Computed values

compound & space group & case & method & remark & result & experiment \\
\hline
tetragonal CaMgSe₂ & P4/mmm, #123 & -1.5% equibiaxial strain in (100) & optB88-vdW & - & strain energy 4.040 meV/atom; half-trace of the in-plane stress tensor (compression negative) -1.809 GPa & - \\
rhombohedral CaHOF & R3m, #160 & - & HSE06 & - & computed Eg 6.69 eV & - \\
AlVO4 & F-43m & - & PET-OMat-S (machine-learned potential) & - & compression modulus 96 GPa & - \\
orthorhombic Ga₃AlSb₂As₂ & Amm2, #38 & - & GW (G0W0@HSE06) & - & computed Eg 0.99 eV & - \\
orthorhombic Hf₂NiSi₂ & Immm, #71 & keeping the Hf₂PdSi₂ lattice & HSE06 & - & DOS near EF (about ±0.2 eV) 0.508 states/eV per atom & - \\
K3GeSe3 & C2/m & - & r2SCAN & - & mean atomic volume 31.7 A^3/atom & - \\
trigonal VSnS₂Se₂ & P-3m1, #164 & -1% equibiaxial strain in (0001) & rVV10 & - & mean atomic volume 22.2 A^3/atom & - \\
ScGeSe3 & R-3 & - & rVV10 & - & formation enthalpy -0.94 eV/atom & - \\
Sn4S2Se5Te & P3m1 & - & rVV10 & - & DOS near EF (about ±0.4 eV) 0.244 states/eV per atom & - \\
Al2STe2 & Imm2 & - & r2SCAN & doubtful & electron effective mass 0.37 m0 & - \\
tetragonal PdNi₂Al & P4/mmm, #123 & uniaxial ε_[001] = -1.5%, ε⊥ = 0 & r2SCAN & - & lowest Γ-point phonon frequency excluding acoustic modes (imaginary reported as negative) 160.1 cm-1 & - \\
tetragonal Sr₂AlNbO₆ & I4/m, #87 & -1.2% [110] uniaxial strain & r2SCAN & doubtful; without LO-TO splitting & highest phonon wavenumber at q = 0 (without LO–TO splitting) 858 cm-1 & - \\
SnGe8Si3 & P3m1 & - & PET-OMAD-S (machine-learned potential) & - & formation enthalpy 0.04 eV/atom & - \\
RuPdZnGa & F-43m & - & PBEsol & - & lowest Γ-point phonon frequency excluding acoustic modes (imaginary reported as negative) 180.0 cm-1; λ 0.107; electron mean free path at room temperature 27.36 nm & - \\
triclinic ScNiF₆ & P-1, #2 & keeping the ScPtF₆ lattice & HSE06 & - & net spin moment 0.38 μB/atom & - \\
tetragonal WPd₄ & I4/m, #87 & - & PBEsol & - & compression modulus 245 GPa & - \\
cubic LaYCuZn & F-43m, #216 & - & PBEsol & - & elastic-constant Debye temperature TD 239.4 K & - \\
monoclinic Sr₅CaAg₄Hg₂ & C2/m, #12 & - & PET-OMat-S (machine-learned potential) & - & lowest Γ-point phonon frequency excluding acoustic modes (imaginary reported as negative) 24.78 cm-1 & - \\
orthorhombic SrCuO₂ & - & at a pressure of 2.5 GPa & HSE06 & without LO-TO splitting & highest phonon wavenumber at q = 0 (without LO–TO splitting) 593 cm-1 & SrCuO2 (Cmcm) at ambient pressure: highest zone-centre phonon = 580 cm⁻¹ (single crystal, polarized far-infrared reflectivity fit) \\
monoclinic Na₂CaHfTe₄ & P2/m, #10 & - & HSE06 & without LO-TO splitting & highest phonon wavenumber at q = 0 (without LO–TO splitting) 209 cm-1 & - \\
monoclinic CaNb₂O₆ & C2/m, #12 & - & PBEsol & doubtful & direction-averaged hole mass mh (harmonic mean) 1.393 m0 & - \\
Pt2Cu3 & C2/m & - & SG4 & - & mean atomic volume 13.0 A^3/atom & - \\
cubic Ba₂ZrTiSe₆ & Fm-3m, #225 & - & HSE06 & doubtful: the gap is so narrow that the bands may be inverted & direction-averaged hole mass mh (harmonic mean) 0.444 m0 & - \\
tetragonal SrCaO₂ & P-4m2, #115 & - & PBEsol+D3 & - & mean atomic volume 19.0 A^3/atom & - \\
GaB4As5 & Cm & - & HISS & - & computed Eg (direct) 1.661 eV; direction-averaged hole mass mh (harmonic mean) 0.247 m0 & - \\
orthorhombic FePt & Fddd, #70 & - & PBEsol & - & DOS near EF (about ±0.4 eV) 0.956 states/eV per atom; spin polarisation in the vicinity of the Fermi level -41.89 %; maximum local spin moment 2.876 μ_B & FePt (chemically ordered): ordered moment = 2.8 μB (for Fe, neutron diffraction) \\
trigonal K₂BiF₆ & P-3m1, #164 & - & r2SCAN & doubtful: the average over energy may be far from the value at the Fermi level itself, and can even change the other way & DOS near EF (about ±0.4 eV) 0.278 states/eV per atom & - \\
tetragonal NbIr₂Cu & I4/mmm, #139 & - & PBEsol & - & elastic-constant Debye temperature TD 370.2 K & - \\
VGaF6 & R-3 & +1.5% biaxial strain in the (0001) plane & HSE06 & - & maximum local spin moment 1.667 μ_B & - \\
In4NP3 & P3m1 & - & HSE06 & doubtful: it includes the strain energy of another functional's geometry & formation enthalpy -0.09 eV/atom & - \\
CdSiF6 & R-3 & - & PET-MAD-S 1.6 (machine-learned potential) & - & mean atomic volume 12.3 A^3/atom & - \\
rhombohedral Sc₂ZnSnO₆ & R3, #146 & - & rigid-ion Morse (force field) & - & elastic stiffness coefficient c44 83.47 GPa; Poisson's ratio (Voigt–Reuss–Hill average) 0.289; speed of sound (longitudinal, polycrystalline) 7.344 km/s; polycrystalline transverse sound velocity 4.000 km/s; elastic-constant Debye temperature TD 588.6 K & - \\